DFT results

DFT (LDA) gives VFeAs2 (Pmc21) (up-up-down-down magnetic structure) a total magnetic moment per atom of 0.00 μ_B/atom.
Measurements on KAuSe (Cmcm) find a volume of 29.27 Å³/atom (diffraction). DFT-PBEsol predicts that KAuSe (P4/nmm) has a cell volume per atom of 25.1 Å3/atom.
DFT-HSE06 gives Fe3Co3Ni (I4mm) a calculated band-gap energy of 0.00 eV.
rVV10 predicts that C32H16B2Co2O8 (P-1) (+3.6% strain along the [100] axis, no transverse cell relaxation) has an energy difference ΔE with respect to the unstrained lattice of 0.624 meV atom⁻¹ and a uniaxial tensile stress (negative in compression) of 0.484 GPa.
DFT (LDA) predicts that C12H12Br4CuN2 (P-1) ((100) biaxial strain, ε∥ = +1.6%, ε⊥ = 0) (remark: doubtful: a missing or small moment may come from starting with too little spin, or none) has a mean density of states in a window of roughly ±0.4 eV centred on EF of 0.104 states/eV per atom.
DFT-HSE06 gives In3BiTe4 (I4/mmm) (remark: doubtful: it includes the strain energy of another functional's geometry) an E_f of -0.30 eV/atom.
PBEsol+DMFT predicts that MnCrB4 (P6/mmm) has a max. long-lived d moment (PM state) of 1.514 μ_B and a max. instantaneous d moment of 2.297 μ_B.
GFN1-xTB (tight binding) predicts that Pb6STe5 (C2/m) (+1% biaxial strain in the (010) plane) has a cell volume per atom of 29.0 Å3/atom.